DFT results

Task: estimate the PET-OMAD-S (machine-learned potential) result for lead fluoride (PbF2) (Fm-3m) (under an applied pressure of 15 GPa) (remark: without LO-TO splitting).
Answer: maximum zone-center phonon frequency (no LO-TO splitting) 316 1/cm
As measured, PbF2 (Fm-3m) at ambient pressure has a highest zone-centre phonon of 257 cm⁻¹ (300 K, Raman scattering).

Task: estimate the PET-OMat-S (machine-learned potential) result for AgCu2Rh (P3m1) (remark: without LO-TO splitting).
Answer: maximum zone-center phonon frequency (no LO-TO splitting) 238 1/cm

Task: estimate the GGA-PBEsol result for KBiS2 (R-3m) (remark: without LO-TO splitting).
Answer: maximum zone-center phonon frequency (no LO-TO splitting) 251 1/cm

Q: What does GGA-PBEsol give for potassium tantalate (KTaO3) (Pm-3m) (under biaxial strain of +1.5% in the (001) plane) (remark: without LO-TO splitting)?
A: The maximum zone-center phonon frequency (no LO-TO splitting) is 535 1/cm.
In experiments on unstrained KTaO3 (cubic perovskite, Pm-3m), the highest zone-centre phonon is 838 cm⁻¹ (295 K, infrared reflectance).

Task: estimate the GGA-PBEsol result for alpha-germanium telluride (ε_biax = -3% in the (0001) plane, all other strains zero) (remark: without LO-TO splitting).
Answer: maximum zone-center phonon frequency (no LO-TO splitting) 118 1/cm
In the lab, unstrained GeTe (rhombohedral ferroelectric, R3m) shows a highest zone-centre phonon of 127 cm⁻¹ (Raman scattering).

Task: estimate the GGA-PBEsol result for lonsdaleite germanium (under an applied pressure of 3 GPa) (remark: without LO-TO splitting).
Answer: maximum zone-center phonon frequency (no LO-TO splitting) 300 1/cm
Experiment gives Ge (4-layer polytype, P63/mmc) at ambient pressure a highest zone-centre phonon of 299 cm⁻¹ (powder, Raman).

Task: estimate the PET-OMAD-S (machine-learned potential) result for B2 ruthenium aluminide (remark: without LO-TO splitting).
Answer: maximum zone-center phonon frequency (no LO-TO splitting) 317 1/cm

Task: estimate the GFN1-xTB (tight binding) result for rock-salt titanium nitride (Fm-3m) (remark: without LO-TO splitting).
Answer: maximum zone-center phonon frequency (no LO-TO splitting) 286 1/cm

Q: What does GGA-PBE give for I4K2Mg (I4/mmm) (remark: without LO-TO splitting)?
A: The maximum zone-center phonon frequency (no LO-TO splitting) is 183 1/cm.

Q: What does PET-OMAD-S (machine-learned potential) give for NaCl-type thallium iodide (remark: without LO-TO splitting)?
A: The maximum zone-center phonon frequency (no LO-TO splitting) is 52 1/cm.
As measured, TlI (CsCl type, Pm-3m) has a zone-centre TO phonon of 53 cm⁻¹ (infrared absorption).

Q: What does GGA-PBEsol give for rock-salt ZrC (Fm-3m) (remark: without LO-TO splitting)?
A: The maximum zone-center phonon frequency (no LO-TO splitting) is 442 1/cm.
Experimentally, it has a zone-centre TO phonon of 13 THz (zone-centre optical mode, TO and LO not distinguished).

Task: estimate the GGA-PBEsol result for CNNaO (R3m) (remark: without LO-TO splitting).
Answer: maximum zone-center phonon frequency (no LO-TO splitting) 2268 1/cm